crystal  symmetry  system  method  remark  highest zone-center phonon frequency [cm-1]  measured
SiGe  R-3m  (11-20) plane strained biaxially by +3%, remaining dimensions unchanged  PET-OMat-S (machine-learned potential)  without LO-TO splitting  454  Si0.5Ge0.5 (diamond-type random alloy, Fd-3m): highest zone-centre phonon = 490 cm⁻¹ (film, 300 K, Raman scattering)
IrO2  P42/mnm  -2% uniaxial strain along [100]  PET-OMAD-S (machine-learned potential)  without LO-TO splitting  774  unstrained IrO2 (rutile, P42/mnm): highest zone-centre phonon = 752 cm⁻¹ (Raman scattering)
Zn5OSe4  I-4m2  -  r²SCAN  without LO-TO splitting  361  -
Ta3Cr5  P4/mmm  -  PBEsol  without LO-TO splitting  345  -
HfTi5Mo2Ga4  C2/m  -  PET-OMAD-S (machine-learned potential)  without LO-TO splitting  299  -
Nb2Fe3Sn2  R3m  at the lattice parameters of Nb2Ru3Sn2  MACE-MPA-0 (machine-learned potential)  without LO-TO splitting  176  -
ZrTa2CN2  I4mm  -  PBEsol  without LO-TO splitting  651  -
CoInSn4  P4/mmm  -  PBEsol  without LO-TO splitting  166  -
InGa4AlN6  P3m1  -  r²SCAN  without LO-TO splitting  784  -
SiO2  I41/amd  -  rigid-ion Morse (force field)  doubtful: it relaxed to a cell whose proportions differ from the given one's by over 8%; without LO-TO splitting  961  SiO2 (P42/mnm): highest zone-centre phonon = 966.2 cm⁻¹ (Raman)
Sb2Te  P4/nmm  -  HSE06+D3(BJ)  without LO-TO splitting  151  Sb2Te (P-3m1): highest zone-centre phonon = 162 cm⁻¹ (film, Raman at room temperature)
wurtzite cadmium selenide  -  -1.5% strain applied along the [11-20] axis  r²SCAN  without LO-TO splitting  185  -